{"compound": "AgScS₂", "space_group": "P4̄2₁m", "method": "DFT-LDA", "lowest zone-center optical phonon frequency (negative if imaginary) [1/cm]": 57.71}
{"compound": "FeRuZrSi", "space_group": "F4̄3m", "method": "DFT (PBEsol)", "enthalpy of formation [eV/atom]": -0.62}
{"compound": "Li₄RbCsF₆", "space_group": "Cmmm", "method": "DFT (PBEsol)", "Debye temperature from elastic wave velocities [K]": 325.4}
{"compound": "Zn2SnSiN4", "space_group": "I-4", "system": "+2% biaxial strain in the (001) plane", "method": "r2SCAN meta-GGA", "remark": "without LO-TO splitting", "top zone-centre optical mode [1/cm]": 784}
{"compound": "Al₂BiLaO₆", "space_group": "R3", "system": "+3% biaxial strain in the (0001) plane", "method": "DFT (PBEsol)", "strain energy Es [meV per atom]": 24.38, "mean in-plane stress σ∥ (positive = tensile) [GPa]": 11.43}
{"compound": "CdZn3Se2Te2", "space_group": "Pm", "method": "PET-MAD-S 1.6 (machine-learned potential)", "lowest zone-center optical phonon frequency (negative if imaginary) [1/cm]": 43.27}
{"compound": "trigonal BaSi₂", "space_group": "P3̄m1", "system": "-1.2% uniaxial strain along [0001]", "method": "r2SCAN meta-GGA", "average volume per atom [Å³ per atom]": 25.3, "lab value": "unstrained BaSi2 (P-3m1): volume = 25.20 Å³/atom (diffraction)"}
{"compound": "Al₃NiIr₂Ti₃", "space_group": "P6̄2m", "system": "+1.5% biaxial strain in the (0001) plane", "method": "PBEsol+DMFT", "long-time d-shell moment in the paramagnet (maximum over sites) [μ_B]": 0.079, "largest instantaneous d-shell magnetic moment [μ_B]": 1.576, "effective mass enhancement": 1.130}
{"compound": "zircon-type HfSiO₄", "system": "at 20 GPa", "method": "HSE06+BSE", "binding energy E_bind of the lowest momentum-direct exciton [eV]": 1.000, "first bright exciton energy EX [eV]": 6.667, "n at 589 nm including e–h interaction": 2.045}
{"compound": "ordered CdSnP₁.₅Sb₀.₅", "space_group": "C2", "system": "+1.5% biaxial strain in the (010) plane", "method": "MGGAC", "calculated electronic band gap [eV]": 1.06}
{"compound": "Mo3In", "space_group": "Pm-3n", "method": "PET-OMAD-S (machine-learned potential)", "arithmetic mean of the Voigt and Reuss shear moduli [GPa]": 103.3, "VRH-averaged elastic modulus E [GPa]": 268.8, "elastic constant C11 [GPa]": 416.1, "elastic constant C12 [GPa]": 129.2, "elastic constant C44 [GPa]": 82.75, "Voigt-Reuss-Hill Poisson ratio ν_VRH": 0.301}
{"compound": "ordered Ta₀.₅Nb₀.₅Mo₄", "space_group": "Cmmm", "system": "+2% biaxial strain in the (001) plane", "method": "DFT (PBEsol)", "remark": "without LO-TO splitting", "top zone-centre optical mode [1/cm]": 262}
{"compound": "Li₆NO₅I", "space_group": "F4̄3m", "method": "vdW-DF2", "remark": "doubtful", "hole effective mass mh* harmonically averaged over directions [mₑ]": 3.128}
{"compound": "Pt₃BaGe₂", "space_group": "P6/mmm", "method": "HSEsol", "remark": "doubtful", "electronic density of states near the Fermi level (within about 0.2 eV) [states/eV per atom]": 0.543}
{"compound": "Ti3In", "space_group": "P4/mmm", "method": "LAK", "calculated electronic band gap [eV]": 0.00}
{"compound": "LuLaCdSiO₆", "space_group": "R3", "method": "r2SCAN+D4", "lowest zone-center optical phonon frequency (negative if imaginary) [1/cm]": 114.2, "relative permittivity εr (electronic contribution, averaged over directions)": 4.254, "n_avg (long-wavelength limit, mean over directions)": 2.062, "optical birefringence (extraordinary minus ordinary)": -0.088}
{"compound": "TlCl₂Br", "space_group": "Cm", "system": "at 4.5 GPa", "method": "r2SCAN+D3(BJ)", "lowest zone-center optical phonon frequency (negative if imaginary) [1/cm]": 32.92}
{"compound": "WF5", "space_group": "C2/c", "method": "r2SCAN+rVV10", "average volume per atom [Å³ per atom]": 13.2}
{"compound": "Pd₃Ru₃Ge₂Si", "space_group": "Amm2", "method": "WC", "remark": "doubtful: it includes the strain energy of another functional's geometry", "enthalpy of formation [eV/atom]": -0.28}
{"compound": "SiSe", "space_group": "Cmc2₁", "method": "DFT-LDA", "calculated Eg^dir [eV]": 0.624}
{"compound": "Pt₅Rh", "space_group": "Cmmm", "system": "+3% biaxial strain in the (010) plane, other dimensions held", "method": "PBEsol+DMFT", "long-time d-shell moment in the paramagnet (maximum over sites) [μ_B]": 0.339, "largest instantaneous d-shell magnetic moment [μ_B]": 1.323, "effective mass enhancement": 1.095}
{"compound": "Pt₂NiSe₆", "space_group": "R3̄", "method": "HSE06+D3(BJ)", "average volume per atom [Å³ per atom]": 18.4}
{"compound": "Ni₃Nb₂Mg", "space_group": "P4/mmm", "system": "-0.8% biaxial strain in the (001) plane", "method": "r2SCAN meta-GGA", "electronic density of states near the Fermi level (within about 0.2 eV) [states/eV per atom]": 0.649, "strain energy Es [meV per atom]": 1.231, "mean in-plane stress σ∥ (positive = tensile) [GPa]": -1.908}
{"compound": "HgMgSrN₂", "space_group": "I4mm", "method": "HSE12s", "calculated Eg^dir [eV]": 1.611, "hole effective mass mh* harmonically averaged over directions [mₑ]": 0.600}